Calculated properties

compound, symmetry, case, method, remark, calculated lowest direct bandgap [eV], lab value
ordered BaZr₀.₅Ti₀.₅O₃, "P4/mmm, no. 123", -, PBEsol0, -, 4.154, -
pyrochlore silver tantalate, "Fd-3m, no. 227", "(110) plane strained biaxially by +2.4%, remaining dimensions unchanged", r2SCAN, -, 1.874, -
galena (PbS), Fm-3m, +1.2% uniaxial strain along [111], PBE, -, 0.500, "unstrained PbS (rocksalt, Fm-3m): smallest direct gap 0.41 eV (300 K)"
GaAlPAs, Pmm2, +1% biaxial strain in the (001) plane, PBEsol, -, 1.290, -
Ba2Sb2O5, P21/c, -1% biaxial strain in the (001) plane, PBEsol+D3(BJ), -, 1.675, -
gallium nitride (GaN), "P6₃/mmc, no. 194", -, r2SCAN, -, 2.271, "GaN (wurtzite, P63mc): band gap 3.4 eV (at Γ)"
ScGaO3, R3c, -3% uniaxial strain along [0001], HSE06, -, 5.732, -
KNbO3, P4mm, -0.75% uniaxial strain along [110], HSE06, -, 3.819, -
hexagonal lanthanum oxide, "P-3m1, no. 164", -, GW (G0W0@PBE), -, 5.531, "La2O3 (C-form, Ia-3): optical gap 5.6 eV (film, onset of strong absorption, UV absorption edge)"
ordered K₀.₅Li₀.₅TaO₃, "Pmm2, no. 25", uniaxial strain ε = -0.8% along [010], PBE, -, 2.348, -
NaMgHBr₂, "Pmmm, no. 47", -, GW (G0W0@PBE), -, 5.998, -
bismuth tantalate (BiTaO₄), "Cmmm, no. 65", -, HSEsol, -, 2.800, "BiTaO4 (P-1): band gap 2.77 eV (powder, UV-visible diffuse reflectance)"
Y₄Sb₂Se₃, "P-43m, no. 215", -, PBE, doubtful: the gap is so narrow that the bands may be crossed or inverted, 0.054, -
SnSi₅C₆, "R3, no. 146", -, revPBE, -, 2.731, -
Al₂B₂N₃P, "Pmm2, no. 25", under an applied pressure of 2 GPa, LDA, -, 1.903, -
YSc₂InN₄, "I-4m2, no. 119", -, HSE06, -, 1.864, -